DFT results

compound, space group, experiment, method, r2SCAN+SOC band gap [eV]
TlGeIBr₂, "Cm, no. 8", -, r2SCAN + spin-orbit coupling, 0.74
HfTeS4, C2/m, -, r2SCAN + spin-orbit coupling, 1.05
Na₂Ag₂ThTe₄, "C2/m, no. 12", -, r2SCAN + spin-orbit coupling, 0.78
C₁₆H₁₆N₂O₂S₂, "C2/c, no. 15", -, r2SCAN + spin-orbit coupling, 3.94
lanthanum niobate, "Cmc2₁, no. 36", "LaNbO4 (C2/c): optical gap 4.35 eV (from a fit that allows for excitons, at an unstated temperature, by diffuse reflectance, on a powder)", r2SCAN + spin-orbit coupling, 3.42
Rb₂CdZn₂O₄, "C2/m, no. 12", -, r2SCAN + spin-orbit coupling, 1.67
C₈H₆CdClN₃O₃S, "P2₁, no. 4", -, r2SCAN + spin-orbit coupling, 4.32
CaCeN₂, "R3̄m, no. 166", -, r2SCAN + spin-orbit coupling, 1.48